Calculated properties

formula & space group & case & expt. & theory & V/N [Å³/atom] \\
\hline
rhombohedral sodium hydrosulfide & No. 160 & - & - & HSE06+D3 & 15.9 \\
InTeCl & P3m1 & - & - & HSE06+D3 & 34.2 \\
orthorhombic Na$_2$Mg$_4$Hg$_5$ & No. 72 & - & - & r2SCAN meta-GGA & 22.8 \\
rhombohedral Ca$_6$PbSBr$_6$Cl$_6$ & No. 148 & - & - & r2SCAN meta-GGA & 30.9 \\
hexagonal NaAlGeO$_4$ & No. 173 & - & - & r2SCAN+rVV10 & 13.0 \\
cotunnite-type stannous chloride & No. 62 & - & volume 26.49 Å³/atom (diffraction) & r2SCAN+rVV10 & 26.9 \\
HoPd2Tl & Fm-3m, no. 225 & - & - & r2SCAN meta-GGA & 19.4 \\
KTi4S8 & I4/m, no. 87 & - & - & r2SCAN+rVV10 & 20.1 \\
monoclinic Si$_2$B$_3$ON$_5$ & No. 8 & no spin & - & r2SCAN meta-GGA & 11.8 \\
LiMg2Ge & Fm-3m & - & - & r2SCAN meta-GGA & 18.6 \\
SeIBr2 & Imm2 & - & - & r2SCAN+rVV10 & 33.1 \\
orthorhombic LiYC & No. 63 & - & - & r2SCAN meta-GGA & 14.6 \\